vdW-DF-cx predicts that tetragonal AgBr (P4/nmm, #129) has a volume of 25.1 Å³ per atom. In the lab, AgBr (Fm-3m) shows a volume of 24.04 Å³/atom (diffraction).

r2SCAN+rVV10 predicts that orthorhombic Sn$_{2}$SbPS$_{6}$ (Cmc2$_{1}$, #36) has a volume of 24.9 Å³ per atom.